Computed values

At the r2SCAN, at 300 K with vibrations level, tetragonal N4 Rh1 Sc6 (space group #139) shows an equilibrium volume at room temperature (r2SCAN + phonons) of 13.55 A^3/atom.
At the r2SCAN, at 300 K with vibrations level, orthorhombic B8 Cu4 Ti5 (space group #71) shows an equilibrium volume at room temperature (r2SCAN + phonons) of 9.83 A^3/atom.
At the r2SCAN, at 300 K with vibrations level, rhombohedral yttrium borate (space group #167) shows an equilibrium volume at room temperature (r2SCAN + phonons) of 11.96 A^3/atom. When YBO3 (Cmcm) is measured, the volume is 10.89 Å³/atom (diffraction).
At the r2SCAN, at 300 K with vibrations level, monoclinic Ba1 Be2 La4 O10 Sr1 (space group #4) shows an equilibrium volume at room temperature (r2SCAN + phonons) of 13.85 A^3/atom.
At the r2SCAN+rVV10, at 300 K with vibrations level, tetragonal Al11 Cu4 Mn13 Te32 (space group #81) shows an equilibrium volume at room temperature (r2SCAN + phonons) of 30.18 A^3/atom.
At the r2SCAN, at 300 K with vibrations level, rhombohedral Mn3 Si4 Tc1 (space group #146) shows an equilibrium volume at room temperature (r2SCAN + phonons) of 12.68 A^3/atom.
At the r2SCAN+rVV10, at 300 K with vibrations level, hexagonal C6 Na1 (space group #191) shows an equilibrium volume at room temperature (r2SCAN + phonons) of 10.49 A^3/atom.
According to r2SCAN, at 300 K with vibrations, monoclinic N6 Ta3 Y1 (space group #11) has an equilibrium volume at room temperature (r2SCAN + phonons) of 11.47 A^3/atom.
At the r2SCAN, at 300 K with vibrations level, PtHfO4 (space group Imma) shows an equilibrium volume at room temperature (r2SCAN + phonons) of 11.67 A^3/atom.
At the r2SCAN, at 300 K with vibrations level, C14 Laves phase DyMg2 (space group P63/mmc) shows an equilibrium volume at room temperature (r2SCAN + phonons) of 26.14 A^3/atom. Experiment gives DyMg2 (P63/mmc) a volume of 25.53 Å³/atom (diffraction).
At the r2SCAN, at 300 K with vibrations level, α-copper gallium oxide shows an equilibrium volume at room temperature (r2SCAN + phonons) of 11.00 A^3/atom. When CuGaO2 (R-3m) is measured, the volume is 11.32 Å³/atom (diffraction).
At the r2SCAN, at 300 K with vibrations level, WOs3 (space group P63/mmc) shows an equilibrium volume at room temperature (r2SCAN + phonons) of 14.52 A^3/atom.
At the r2SCAN, at 300 K with vibrations level, Mg4P6N12Te (space group I-43m) shows an equilibrium volume at room temperature (r2SCAN + phonons) of 13.05 A^3/atom.
At the r2SCAN, at 300 K with vibrations level, hexagonal Al3 Ta3 Ti1 (space group #187) shows an equilibrium volume at room temperature (r2SCAN + phonons) of 16.67 A^3/atom.
At the r2SCAN, at 300 K with vibrations level, orthorhombic Nb2 Ni1 (space group #69) shows an equilibrium volume at room temperature (r2SCAN + phonons) of 15.51 A^3/atom.
At the r2SCAN, at 300 K with vibrations level, cubic Ag9 Si2 Zn2 (space group #217) shows an equilibrium volume at room temperature (r2SCAN + phonons) of 16.81 A^3/atom.
According to r2SCAN, at 300 K with vibrations, orthorhombic Ge4 Li4 Nd3 (space group #71) has an equilibrium volume at room temperature (r2SCAN + phonons) of 20.59 A^3/atom. When Ge4 Li4 Nd3 (Immm) is measured, the volume is 19.98 Å³/atom (200 K, diffraction).
At the r2SCAN, at 300 K with vibrations level, Th3P4-type La3Se4 shows an equilibrium volume at room temperature (r2SCAN + phonons) of 27.37 A^3/atom. In the lab, it shows a volume of 26.45 Å³/atom (diffraction).
At the r2SCAN, at 300 K with vibrations level, rhombohedral Cu3 Mg2 O6 Sb1 (space group #167) shows an equilibrium volume at room temperature (r2SCAN + phonons) of 11.98 A^3/atom.
According to r2SCAN, at 300 K with vibrations, trigonal Ca1 O6 Ru2 (space group #162) has an equilibrium volume at room temperature (r2SCAN + phonons) of 12.77 A^3/atom.
According to r2SCAN, at 300 K with vibrations, orthorhombic Al12 Hf8 Ta5 Ti3 (space group #35) has an equilibrium volume at room temperature (r2SCAN + phonons) of 17.79 A^3/atom.
At the r2SCAN, at 300 K with vibrations level, orthorhombic Ca1 O6 Pt3 (space group #71) shows an equilibrium volume at room temperature (r2SCAN + phonons) of 11.46 A^3/atom.
At the r2SCAN, at 300 K with vibrations level, antiperovskite Co3SnC (space group #221) shows an equilibrium volume at room temperature (r2SCAN + phonons) of 11.33 A^3/atom.
According to r2SCAN, at 300 K with vibrations, tetragonal Ba1 Ca1 F6 La2 O2 (space group #99) has an equilibrium volume at room temperature (r2SCAN + phonons) of 16.61 A^3/atom.
At the r2SCAN, at 300 K with vibrations level, NaSrMg (space group P3m1) shows an equilibrium volume at room temperature (r2SCAN + phonons) of 37.42 A^3/atom.
At the r2SCAN, at 300 K with vibrations level, Lu2Si2O7 (space group P21/c) shows an equilibrium volume at room temperature (r2SCAN + phonons) of 12.48 A^3/atom. Experimentally, Lu2Si2O7 (C2/m) has a volume of 12.51 Å³/atom (293 K, diffraction).
According to r2SCAN, at 300 K with vibrations, tetragonal Be1 Li6 O4 (space group #137) has an equilibrium volume at room temperature (r2SCAN + phonons) of 7.98 A^3/atom.
At the r2SCAN, at 300 K with vibrations level, rhombohedral magnesium orthosilicate (space group #148) shows an equilibrium volume at room temperature (r2SCAN + phonons) of 12.53 A^3/atom. Experiment gives Mg2SiO4 (Pnma) a volume of 10.34 Å³/atom (diffraction).
According to r2SCAN, at 300 K with vibrations, tetragonal Al2 Mn1 Ni1 (space group #123) has an equilibrium volume at room temperature (r2SCAN + phonons) of 12.98 A^3/atom.
According to r2SCAN, at 300 K with vibrations, rhombohedral Ir1 La6 O12 (space group #148) has an equilibrium volume at room temperature (r2SCAN + phonons) of 16.19 A^3/atom.
According to r2SCAN, at 300 K with vibrations, cubic Al4 Hf1 Ir8 Sc3 (space group #221) has an equilibrium volume at room temperature (r2SCAN + phonons) of 15.21 A^3/atom.
At the r2SCAN, at 300 K with vibrations level, monoclinic lanthanum tantalate (space group #15) shows an equilibrium volume at room temperature (r2SCAN + phonons) of 13.96 A^3/atom. Experimentally, LaTaO4 (Cmc21) has a volume of 13.70 Å³/atom (diffraction).